DFT results

## antifluorite dimagnesium silicide, (111)-plane biaxial strain: +2%
LDA results
remark: doubtful: the gap is so narrow that the bands may be crossed or inverted
theoretical lowest direct band-gap energy E_dir: 1.464 eV
measured: unstrained Mg2Si (Fm-3m): smallest direct gap 2.17 eV (roughly, at 77 K, by reflectivity)

## ordered Ga₀.₆Al₀.₄P₀.₂As₀.₈ (No. 160), -0.8% [11-20] uniaxial strain
r2SCAN results
theoretical lowest direct band-gap energy E_dir: 1.528 eV